DFT results

* hexagonal BAs (space group P63mc, No. 186), (11-20) surface plane: r2SCAN meta-GGA ionization potential 5.34 eV
* monoclinic MgRuS2O8 (space group C2/m, No. 12): HSE06 hybrid DFT enthalpy of formation -1.54 eV/atom
* monoclinic In2KCsF6 (space group Pc, No. 7), gap: HSE06, wavelength: 589, thickness: 500: r2SCAN+rVV10 with independent particles and HSE06's gap, where absorption reaches 1 per μm (remark: by direct transitions alone, 0.17 eV above the indirect gap) photon energy at which the absorption coefficient reaches 1 μm⁻¹ 4.90 eV
* orthorhombic CaSr2O3 (space group Fddd, No. 70): HSE06 hybrid DFT theoretical VBM–CBM gap 4.89 eV
* monoclinic Ca10As2S7 (space group C2/m, No. 12), (31-5) surface plane: r2SCAN meta-GGA ionization potential 3.30 eV
* Li2BaAl2O2N2 (space group P42/m): r2SCAN meta-GGA enthalpy of formation -1.97 eV/atom
* Nd3TaO7 (space group Cmcm): HSE06 hybrid DFT atomic volume 14.3 Å^3/atom [measured: Nd3TaO7 (C2221): volume 14.38 Å³/atom (298 K, diffraction)]
* tetragonal SnAl2Zr (space group I4/mmm, No. 139): r2SCAN meta-GGA incompressibility 103 GPa
* KTaB2O6 (space group Pna21): r2SCAN meta-GGA enthalpy of formation -2.77 eV/atom
* triclinic Al17CuCa7Se32 (space group P1, No. 1): r2SCAN meta-GGA modulus of rigidity (G) 20 GPa, tensile modulus 51 GPa
* HfTi3C2S3 (space group R3m): r2SCAN meta-GGA mass density 5.47 g cm⁻³, ΔE vs. competing phases 159 meV per atom, cohesive energy 6.25 eV/atom, total density of states (TDOS) at EF 0.58 per eV per atom
* cubic Co9Fe4Mn3 (space group Pm-3m, No. 221): r2SCAN meta-GGA maximum atomic magnetic moment μ_max 3.35 Bohr magnetons, saturation magnetic polarisation Js 2.37 T, magnitude of the spin polarization at the Fermi level 42 %, energy gain of the FM state over the most stable alternative spin configuration 209 meV per magnetic atom
* GeSi7C8 (space group F-43m): r2SCAN+rVV10 weighted surface energy of the Wulff shape 3.43 J/m^2, flatness of the equilibrium crystal habit 1, elongation ratio of the Wulff shape 1, sphericity of the Wulff shape 0.94, nanoparticle formation energy (size 5 nm) 0.051 eV/atom
* Sr2NdTaO6 (space group P21/c): r2SCAN meta-GGA (remark: 4f moments left out) total magnetic moment per atom 0.00 μB per atom
* monoclinic GaZnMgS3Cl (space group P2/c, No. 13): HSE06 hybrid DFT total magnetic moment per atom 0.00 μB per atom
* orthorhombic Hf2Tm2O7 (space group Ama2, No. 40): r2SCAN meta-GGA incompressibility 171 GPa
* orthorhombic TaTi4N5 (space group Immm, No. 71): r2SCAN meta-GGA mass density 7.55 g cm⁻³, ΔE vs. competing phases 55 meV per atom, cohesive energy 6.82 eV/atom, total density of states (TDOS) at EF 0.43 per eV per atom
* orthorhombic BiLiO3 (space group Pccn, No. 56): r2SCAN meta-GGA mass density 7.46 g cm⁻³, ΔE vs. competing phases -6 meV per atom, cohesive energy 3.82 eV/atom
* tetragonal Mg32Cs8Sb3As21 (space group P4mm, No. 99): the study of doping limits (r2SCAN, against HSE06's band edges) upper limit of the Fermi level under n-type doping, measured down from the CBM -0.35 eV
* rhombohedral Ga3In5Cd3HgS16 (space group R3m, No. 160): r2SCAN meta-GGA mass density 4.91 g cm⁻³, ΔE vs. competing phases 60 meV per atom, cohesive energy 3.28 eV/atom
* Hf2PtN (space group Cmcm): r2SCAN meta-GGA enthalpy of formation -1.48 eV/atom
* tetragonal Al7OsRu5 (space group I4mm, No. 107): r2SCAN meta-GGA root-mean-square Fermi speed ⟨v_F²⟩^(1/2) 5.07 10⁵ m/s, Drude plasma frequency for E ∥ a 6.57 eV, plasma frequency along the b axis 6.57 eV, ωp,c 2.81 eV
* monoclinic BiLiNa2O4 (space group P2/c, No. 13): r2SCAN+rVV10 atomic volume 12.0 Å^3/atom
* cubic Ti7HfN8 (space group Fm-3m, No. 225): r2SCAN meta-GGA modulus of rigidity (G) 193 GPa, tensile modulus 474 GPa
* CuMg2AlTe4 (space group I-42m): r2SCAN+rVV10 enthalpy of formation -0.69 eV/atom
* cubic CuLi2As (space group F-43m, No. 216): r2SCAN+rVV10 atomic volume 12.9 Å^3/atom
* orthorhombic OsTi7Al16O40 (space group Pmm2, No. 25), (101) surface plane: r2SCAN meta-GGA surface energy γ 1.07 J/m^2
* trigonal TiHgTeO6 (space group P312, No. 149), (0001) surface plane, on: cation: r2SCAN meta-GGA adsorption energy of H2O at a cation site -1.07 eV, adsorption energy of NH3 at a cation site -1.60 eV, adsorption energy difference (H2O minus NH3) at a metal or metalloid cation site 0.53 eV
* orthorhombic BeLi2O2 (space group Pna21, No. 33): r2SCAN meta-GGA mass density 2.45 g cm⁻³, ΔE vs. competing phases 73 meV per atom, cohesive energy 4.84 eV/atom
* tetragonal Sn4Ru8Ta3TiSr2K (space group P4/mmm, No. 123): r2SCAN+rVV10 mass density 8.50 g cm⁻³, ΔE vs. competing phases 62 meV per atom, cohesive energy 5.84 eV/atom, total density of states (TDOS) at EF 0.20 per eV per atom
* hexagonal Bi2SnNi3 (space group P63/mmc, No. 194): r2SCAN meta-GGA atomic volume 20.4 Å^3/atom
* rhombohedral Hf2Y3N5 (space group R-3m, No. 166): r2SCAN meta-GGA surface energy γ of the lowest-energy face in its most stable termination 1.36 J/m^2, WF of the most easily formed facet in its most stable termination 1.56 eV